Computed values

Within r²SCAN, BiSmS3 [Pnma] is found to have a theoretical density of 6.22 g/cc and a decomposition energy (negative if stable) of 10 meV atom⁻¹.
Hf2MoIn [P4/mmm] was studied in r²SCAN, where its magnetic moment per atom equals 0.00 μ_B/atom.
Within r2SCAN+U, Cs3Mn3V4O16 [P-1] is found to have a cell volume per atom of 16.8 Å3/atom. Experiment gives Cs3Mn3V4O16 (P-1) a volume of 16.60 Å³/atom (diffraction).
Within r²SCAN, YScB2O6 [R-3] is found to have a formation enthalpy of -3.31 eV atom⁻¹.
minyulite (KAl2(PO4)2F·4H2O) was studied in HSE06+D3, where its computed direct band gap equals 7.08 eV, its theoretical density equals 2.53 g/cc and its decomposition energy (negative if stable) equals -5 meV atom⁻¹. Measurements on KAl2(PO4)2F·4H2O (Pba2) find a density of 2.44 g/cm³ (orthorhombic).
Within HSE, SnCdCu2Te2Se2 [C2] is found to have a computed electronic band gap of 0.68 eV.
Within r²SCAN, Cu3AsSe4 [Pmn2_1] is found to have a cell volume per atom of 21.3 Å3/atom.
UBaSi2O8 [Cmcm] was studied in r²SCAN, where its magnetic moment per atom equals 0.00 μ_B/atom.
Within diffusion Monte Carlo on cohesion (with LDA's fixed nodes), BaCaMgP2 [Cmc21] is found to have a cohesive energy E_coh from diffusion quantum Monte Carlo of 3.626 eV atom⁻¹.
CsAsCl4 [Pbcm] was studied in r²SCAN, where its formation enthalpy equals -1.34 eV atom⁻¹.
Within r²SCAN, CrB-type strontium monosilicide is found to have a bulk elastic modulus of 47 GPa.
Within r2SCAN+rVV10, SnCsSbTe3 [P2_1/m] is found to have a modulus of rigidity (G) of 12 GPa and an elastic modulus of 30 GPa.
Within r²SCAN, a (121)-oriented surface of GaAuSr [Imm2] is found to have an E_surf of 0.76 J m⁻².
NiSrN [Pnma] was studied in r²SCAN (remark: the magnetic order is undecided), where its magnetic moment per atom equals 0.11 μ_B/atom.
RhHfLa [P4/nmm] was studied in r²SCAN, where its magnetic moment per atom equals 0.00 μ_B/atom.
Within r²SCAN, Cr [Im-3m] (no spin) is found to have a theoretical density of 7.63 g/cc, an atomization energy per atom of 3.21 eV atom⁻¹ and a DOS at EF of 0.583 per eV per atom. Measurements on Cr (Im-3m) find a cohesive energy of 4.1 eV per atom (0 K). Measurements on Cr (bcc, Im-3m) find a density of 7.15 g/cm³ (293 K).